Simulation summary

Task: estimate the HSE06@PBE result for ordered ZnSn0.5Ge0.5O3 in R3, no. 146 (+1.6% biaxial strain parallel to (0001)).
Answer: calculated lowest direct band-gap energy E_dir 3.092 eV

Measurements on unstrained InP (zinc blende, F-43m) find a band gap of 1.34 eV (300 K).
Task: estimate the DFT-PBEsol result for zinc-blende InP in F-43m (+2% uniaxial strain along [111], other dimensions held).
Answer: calculated lowest direct band-gap energy E_dir 0.409 eV

In experiments on unstrained SiC (3C, F-43m), the smallest direct gap is 6.0 eV (298 K).
Q: What does DFT-PBEsol give for 4H-silicon carbide (-0.5% biaxial strain parallel to (10-10))?
A: The calculated lowest direct band-gap energy E_dir is 3.221 eV.

Q: What does DFT-HSE06 give for ScInO3 in P6_3/mmc, no. 194?
A: The calculated lowest direct band-gap energy E_dir is 3.946 eV.

Q: What does DFT-HSE06 give for AgAl5S8 in F-43m (at 3 GPa)?
A: The calculated lowest direct band-gap energy E_dir is 2.434 eV.

Q: What does PBE0@PBE give for ordered CdS0.25Se0.75 in Cm, no. 8?
A: The calculated lowest direct band-gap energy E_dir is 2.222 eV.

Task: estimate the MS2 result for an atomically thin sheet of WSSe (ε_biax = +1.5% in plane).
Answer: calculated lowest direct band-gap energy E_dir 1.633 eV

Task: estimate the DFT-PBEsol result for zirconium germanate in P2/c, no. 13.
Answer: calculated lowest direct band-gap energy E_dir 3.285 eV

Q: What does r²SCAN+D4 give for wurtzite H4NF?
A: The calculated lowest direct band-gap energy E_dir is 6.840 eV.

Q: What does DFT-HSE06 give for lithium hydrosulfide in Ama2, no. 40 (under +6.75% shear between [001] and [010])?
A: The calculated lowest direct band-gap energy E_dir is 4.641 eV.

Experimentally, MoSe1.5Te0.5 (alloy, P63/mmc) has an optical gap of 1.42 eV (1 layer, photoluminescence peak).
Q: What does DFT (LDA) give for ordered MoSe1.5Te0.5 in Imm2, no. 44 (+3% (010) biaxial strain, out-of-plane dimension fixed)?
A: The calculated lowest direct band-gap energy E_dir is 0.642 eV.

Q: What does GW (G₀W₀@PBE) give for SnZrS4 in P3m1, no. 156?
A: The calculated lowest direct band-gap energy E_dir is 2.541 eV.

Task: estimate the HSE06@PBE result for Zr3GeO8 in I-42m, no. 121 (+1.6% biaxial strain parallel to (001)).
Answer: calculated lowest direct band-gap energy E_dir 6.040 eV

Task: estimate the GW (G₀W₀@PBE) result for layered LiCoO2 in R-3m (+1.5% uniaxial strain along [0001], other dimensions held).
Answer: calculated lowest direct band-gap energy E_dir 1.907 eV

Q: What does DFT (LDA) give for ordered Mg0.75Zn0.25O in Pm-3m, no. 221?
A: The calculated lowest direct band-gap energy E_dir is 3.719 eV.

Task: estimate the DFT-PBE result for SnHfSr2O6 in I4/m, no. 87 (-3% (001) biaxial strain, out-of-plane dimension fixed).
Answer: calculated lowest direct band-gap energy E_dir 4.908 eV